NaEu2AlP3 in C2/m
functional: PBE+U
volume per atom: 23.6 Å3/atom

TiRuP in P-62m
functional: PET-OMat-S (machine-learned potential)
volume per atom: 13.8 Å3/atom

TiN (titanium nitride)
functional: LDA
volume per atom: 9.1 Å3/atom
experiment: volume 9.49 Å³/atom (diffraction)

tetragonal Cr2HfMo4Nb in P4/mmm, +2% uniaxial strain along [001], other dimensions held
functional: PBEsol
theoretical bandgap energy: 0.00 eV

tetragonal Al2As3Ga in I-4m2, +3% biaxial strain in the (110) plane, other dimensions held
functional: SevenNet-l3i5 (machine-learned potential)
remark: without LO-TO splitting
highest-frequency Γ mode without LO–TO splitting: 345 cm^-1

monoclinic F6LaLu in P2/m, +1.6% uniaxial strain along [010]
functional: PBEsol
theoretical bandgap energy: 6.40 eV

wurtzite AlSb in P63mc, +1.2% biaxial strain in the (0001) plane
functional: GW (G₀W₀@LDA)
theoretical Eg^dir: 1.072 eV
experiment: unstrained AlSb (zincblende, F-43m): smallest direct gap 2.22 eV

orthorhombic ordered Zr0.25Ti0.75O2 in Pmmm
functional: r2SCAN
D_calc: 4.530 g/cm^3
nearest-neighbor distance averaged over all atoms: 1.973 Å
lattice parameter a: 3.046 Å
lattice constant b: 6.593 Å
c lattice constant: 6.621 Å
average Zr-site bond length (6 nearest neighbors): 2.059 Å

trigonal MoS3SeTa in P3m1, +2% biaxial strain in the (0001) plane
functional: PBE+D3(BJ)
lattice parameter a: 3.324 Å
c lattice constant: 12.06 Å
D_calc: 6.503 g/cm^3
nearest-neighbor distance averaged over all atoms: 2.470 Å
d_min(Ta–first shell): 2.472 Å
d_max from Ta to its first coordination shell: 2.475 Å

Bi2O3 in P-421c
functional: PW91
remark: doubtful: it includes the strain energy of another functional's geometry
relative energy vs. the P21/c polymorph: 20.77 meV per atom

matlockite-type ClFSr in P4/nmm
functional: r2SCAN
effective mass of electrons: 0.55 m_0

SnO, sheet, +1% uniaxial strain along a shortest lattice vector
functional: PBE
ionization potential: 5.25 eV

orthorhombic ordered SnS0.2Se0.4Te0.4 in Imm2
functional: PBEsol
formation energy per atom: -0.35 eV atom⁻¹

tetragonal CdO4Sn3 in P4mm
functional: r²SCAN+rVV10
volume per atom: 17.3 Å3/atom

trigonal ordered BeZnSe0.5S0.5Te in P3m1
functional: optB88-vdW+U
volume per atom: 22.3 Å3/atom

Sn3S2Se in P-3m1
functional: LDA
volume per atom: 23.8 Å3/atom